1. tetragonal lanthanum vanadate, +1% uniaxial strain parallel to [001]: PBEsol (remark: without LO-TO splitting) highest zone-center phonon frequency 867 cm-1; vs expt.: unstrained LaVO4 (P21/c): highest zone-centre phonon = 882 cm⁻¹ (single crystal, polarized Raman)
2. CuAlS2 (copper aluminum disulfide) [Pm, no. 6], under an applied pressure of 0.5 GPa: MACE-MPA-0+D3(BJ) (machine-learned potential) (remark: without LO-TO splitting) highest zone-center phonon frequency 420 cm-1; vs expt.: CuAlS2 (I-42d) at ambient pressure: highest zone-centre phonon = 446 cm⁻¹ (single crystal, 300 K, Raman scattering)